Calculated properties

Formula & Space group & Case & Functional & Remark & Result & experiment \\
\hline
VSnSe4 & - & sheet & DFT (PBE) & - & work function φ 5.57 eV & - \\
ZnSnO$_2$ & P4mm, tetragonal & pressure: 4 GPa & rev-vdW-DF2 & - & lattice constant a 3.861 Å; unit-cell edge length c 15.59 Å; theoretical density 6.175 g/cc; average distance from each atom to its closest neighbor 2.091 Å & - \\
GeBi4Te7 & P-3m1 & at 2 GPa & GFN1-xTB (tight binding) & - & lowest q = 0 optical phonon frequency ν$_{opt}$ (minus sign if imaginary) -145.9 cm⁻¹ & - \\
Mg2HgS2Se & Cm & - & r2SCAN meta-GGA & - & lowest q = 0 optical phonon frequency ν$_{opt}$ (minus sign if imaginary) 39.99 cm⁻¹ & - \\
SnGe$_{13}$ & Cm, monoclinic & - & GFN1-xTB (tight binding) & without LO-TO splitting & highest-frequency Γ mode without LO–TO splitting 235 cm⁻¹ & - \\
ferberite (FeWO4) & P2/c & spins alternating (001) planes & DFT (PBE) & doubtful & density of electronic states g(E) within roughly 0.4 eV on either side of the Fermi level 0.528 states/eV per atom & - \\
cubic double perovskite MoZnSr$_2$O$_6$ & - & +1% axial strain in the [001] direction & GLLB-SC & - & calculated E$_g$ 3.74 eV & unstrained MoZnSr2O6 (I4/m): band gap 2.7 eV (powder, diffuse reflectance) \\
TlCuO$_2$ & R$\bar{3}$m, rhombohedral & pressure: 6 GPa & DFT (PBE) & doubtful & density of electronic states g(E) within roughly 0.2 eV on either side of the Fermi level 0.975 states/eV per atom; maximum atom-resolved spin moment 0.363 Bohr magnetons & - \\
MnNa$_2$Cl$_4$ & Pbam, orthorhombic & spins antiparallel between neighbouring (010) planes & PBEsol+U & - & maximum atom-resolved spin moment 4.475 Bohr magnetons & - \\
SnSSe & P2/m & - & HSE06@PBE & - & calculated E$_g$ 1.32 eV & SnSSe (alloy, P-3m1): band gap 1.59 eV (nanostructure, diffuse reflectance) \\
CsLiWO4 & I-4 & - & PET-MAD-S 1.6 (machine-learned potential) & - & V/N 20.5 Å^3/atom & - \\
Mo$_4$S$_3$ & R$\bar{3}$m, rhombohedral & using the Mo$_4$Se$_3$ cell parameters & PBE+D3(BJ) & - & average distance from each atom to its closest neighbor 2.436 Å; average distance from the S site to the atoms in its nearest-neighbour shell 2.503 Å & - \\